At the HSEsol level, MnPd$_2$Ag intermetallic in P4/mmm, tetragonal (under an applied pressure of 16 GPa) shows a volume of 14.0 Å³/atom.
According to hybrid DFT (HSE06), the potassium lithium zinc oxide KLiZn$_3$O$_4$ in Cm, monoclinic has a volume of 12.5 Å³/atom.
According to rev-vdW-DF2, BiN$_2$F$_5$ in Immm, orthorhombic (under biaxial strain of +1.5% in the (100) plane) has a volume of 18.4 Å³/atom.
At the DFT (PBEsol) level, Mn$_4$GaAl$_3$ intermetallic in Pmmm, orthorhombic (ferromagnetically ordered) shows a volume of 12.8 Å³/atom.
At the DFT (r2SCAN) level, the sodium manganese tin oxide Na$_2$MnSnO$_4$ in P2/m, monoclinic ((001)-layered antiferromagnetic order) shows a volume of 11.8 Å³/atom.
According to r2SCAN+D3(BJ), CO$_2$ in Pbcn, orthorhombic has a volume of 14.3 Å³/atom. Experimentally, CO2 (Pa-3) has a volume of 14.82 Å³/atom (150 K, diffraction).
According to DFT (PBEsol), the titanium cobalt nickel silicide Ti$_4$CoNi$_3$Si$_4$ in Pm, monoclinic (-4.5% [010] uniaxial strain) has a volume of 12.6 Å³/atom.
According to r2SCAN+D3(BJ), 1T-SiTe$_2$ in P-3m1, trigonal (-1.2% [1-100] uniaxial strain) has a volume of 27.7 Å³/atom.
At the rVV10 level, GaNF in C2/m, monoclinic (remark: doubtful) shows a volume of 18.9 Å³/atom.
According to rVV10, C$_5$H$_3$Br$_2$N in Fmm2, orthorhombic has a volume of 14.1 Å³/atom.
At the DFT (LDA) level, MnCu$_2$Ga intermetallic in F-43m, cubic shows a volume of 11.9 Å³/atom.
At the PET-MAD-S 1.6 (machine-learned potential) level, Ge$_4$S$_2$SeTe in R3m, rhombohedral (R3m atomic arrangement with 30% mixed pairs) shows a volume of 23.5 Å³/atom.